rock-salt NaCl, at a pressure of 6 GPa by DFT (LDA) => Poisson's ratio (Hill average) 0.318, longitudinal speed of sound in a polycrystal 5.801 km/s, transverse speed of sound in a polycrystal 2.998 km/s, elastic Debye temperature 381.9 K; vs expt.: NaCl (Fm-3m) at ambient pressure: transverse speed of sound = 2.58 km/s (298 K, isotropic medium value), Debye temperature = 320 K (from elastic constants); NaCl (halite, Fm-3m) at ambient pressure: longitudinal speed of sound = 4.51 km/s (298 K, isotropic average from elastic moduli); NaCl (rock salt, Fm-3m) at ambient pressure: Poisson's ratio = 0.25
antifluorite dilithium selenide (space group Fm-3m), uniaxial strain ε = -0.8% along [001] by DFT-PBEsol => Poisson's ratio (Hill average) 0.198, longitudinal speed of sound in a polycrystal 4.941 km/s, transverse speed of sound in a polycrystal 3.031 km/s, elastic Debye temperature 384.1 K
ZnMgO2 (space group P-4m2), (100) biaxial strain, ε = -1% by DFT-PBEsol => Poisson's ratio (Hill average) 0.366, longitudinal speed of sound in a polycrystal 6.678 km/s, transverse speed of sound in a polycrystal 3.072 km/s, elastic Debye temperature 454.2 K
rock-salt TiC (space group Fm-3m) by DFT-PBEsol => Poisson's ratio (Hill average) 0.212, longitudinal speed of sound in a polycrystal 10.18 km/s, transverse speed of sound in a polycrystal 6.157 km/s, elastic Debye temperature 943.6 K; vs expt.: Poisson's ratio = 0.19, longitudinal speed of sound = 10.12 km/s (ceramic, ultrasonic pulse-echo), transverse speed of sound = 6.1 km/s (ceramic, 96% dense, pulse-echo ultrasonic), Debye temperature = 923 K
B1 lanthanum monobismuthide by DFT-PBEsol => Poisson's ratio (Hill average) 0.273, longitudinal speed of sound in a polycrystal 3.320 km/s, transverse speed of sound in a polycrystal 1.855 km/s, elastic Debye temperature 187.6 K; vs expt.: Debye temperature = 179 K (NaCl type, calorimetric, extrapolated to 0 K)
TiSiC2 (space group P-4m2), (110) biaxial strain, ε = -2% by DFT-PBEsol => Poisson's ratio (Hill average) 0.369, longitudinal speed of sound in a polycrystal 8.714 km/s, transverse speed of sound in a polycrystal 3.965 km/s, elastic Debye temperature 590.3 K
α-caesium chloride by DFT-PBEsol => Poisson's ratio (Hill average) 0.255, longitudinal speed of sound in a polycrystal 2.833 km/s, transverse speed of sound in a polycrystal 1.625 km/s, elastic Debye temperature 166.3 K; vs expt.: Poisson's ratio = 0.27, longitudinal speed of sound = 2.809 km/s (CsCl type, 298 K, Hill average from single-crystal constants, ultrasonic pulse), transverse speed of sound = 1.586 km/s (CsCl type, 298 K, Hill average from single-crystal constants, ultrasonic pulse), Debye temperature = 159 K (from elastic constants)
perovskite-type YRh3B (space group Pm-3m) by DFT-PBEsol => Poisson's ratio (Hill average) 0.294, longitudinal speed of sound in a polycrystal 5.916 km/s, transverse speed of sound in a polycrystal 3.197 km/s, elastic Debye temperature 437.8 K
disodium telluride (Na2Te) (space group Fm-3m) by PET-OMAD-S (machine-learned potential) => Poisson's ratio (Hill average) 0.286, longitudinal speed of sound in a polycrystal 3.243 km/s, transverse speed of sound in a polycrystal 1.774 km/s, elastic Debye temperature 185.9 K
carobbiite (potassium fluoride), at a pressure of 15 GPa by DFT-PBE => Poisson's ratio (Hill average) 0.386; vs expt.: KF (Fm-3m) at ambient pressure: Poisson's ratio = 0.274 (298 K)
CsCl-type rubidium chloride by DFT-PBE => Poisson's ratio (Hill average) 0.283, longitudinal speed of sound in a polycrystal 2.977 km/s, transverse speed of sound in a polycrystal 1.637 km/s, elastic Debye temperature 171.1 K; vs expt.: RbCl (Fm-3m): longitudinal speed of sound = 3.08 km/s (298 K), Debye temperature = 165 K (calorimetric, low-temperature limit); RbCl (rock salt, Fm-3m): Poisson's ratio = 0.297 (295 K, Hill average from single-crystal stiffnesses, ultrasonic pulse), transverse speed of sound = 1.643 km/s (295 K, Hill average from single-crystal stiffnesses, ultrasonic pulse)
rock-salt barium monosulfide (space group Fm-3m), (001) biaxial strain, ε = +2% by DFT-PBEsol => Poisson's ratio (Hill average) 0.240, longitudinal speed of sound in a polycrystal 4.135 km/s, transverse speed of sound in a polycrystal 2.417 km/s, elastic Debye temperature 248.9 K
CuAlTe2 (space group R-3m) by DFT-PBEsol => Poisson's ratio (Hill average) 0.395
B2 PdSc by PET-OMAD-S (machine-learned potential) => Poisson's ratio (Hill average) 0.354, longitudinal speed of sound in a polycrystal 4.731 km/s, transverse speed of sound in a polycrystal 2.247 km/s, elastic Debye temperature 290.5 K; vs expt.: Debye temperature = 310 K (CsCl type, calorimetric, extrapolated to 0 K)
CuBr (space group Fm-3m) by DFT-PBEsol => Poisson's ratio (Hill average) 0.392, longitudinal speed of sound in a polycrystal 3.662 km/s, transverse speed of sound in a polycrystal 1.546 km/s, elastic Debye temperature 197.7 K; vs expt.: CuBr (F-43m): longitudinal speed of sound = 3.33 km/s (single crystal, low temperature, resonant Brillouin scattering), Debye temperature = 207 K (300 K)
face-centered cubic platinum by DFT-PBEsol => Poisson's ratio (Hill average) 0.394, longitudinal speed of sound in a polycrystal 4.186 km/s, transverse speed of sound in a polycrystal 1.750 km/s, elastic Debye temperature 238.9 K; vs expt.: Poisson's ratio = 0.39, longitudinal speed of sound = 3.96 km/s (polycrystal, 293 K), transverse speed of sound = 1.67 km/s (polycrystal, 293 K), Debye temperature = 230 K (moderate-temperature value)